At the PET-OMat-S (machine-learned potential) level, gupeiite (triiron silicide) shows a bulk modulus of 191 GPa.
According to PBE+D3(BJ), gallium arsenide (GaAs) [P63/mmc] (with the lattice vectors of AlAs) (remark: without LO-TO splitting) has a highest phonon wavenumber at q = 0 (without LO–TO splitting) of 218 cm-1. When unstrained GaAs (F-43m) is measured, the highest zone-centre phonon is 268.2 cm⁻¹ (far-infrared ellipsometry).
At the PBE level, the rubidium lanthanum manganese arsenide RbLaMn4As4 [C2/m] (under +4.5% shear between [010] and [001]) shows a net magnetization of 0.00 Bohr magnetons per atom.
According to HSE06, the cadmium manganese telluride CdMnTe2 [Cm] (uniaxial strain ∥ [100]: +3%, transverse dimensions constant) has a calculated E_g of 2.13 eV. As measured, unstrained CdMnTe2 (alloy, F-43m) has a band gap of 2.2 eV (293 K, optical absorption edge).
According to PBEsol, Mn2STe [R-3m] has a V/N of 18.0 A^3/atom.
At the PBE+D3(BJ) level, GaSiGe2 [P1] (P1 ordering, 50% unlike pairs) (remark: doubtful) shows a N(E) within ~0.4 eV of E_F of 0.338 states/eV per atom.
At the PBE level, In2PSb [P-4m2] (P-4m2 ordering, 33% unlike pairs) shows a V/N of 31.1 A^3/atom.
According to RPBE+SOC, a two-dimensional structure of GeSb2Se4 has a formation enthalpy of -0.18 eV/atom.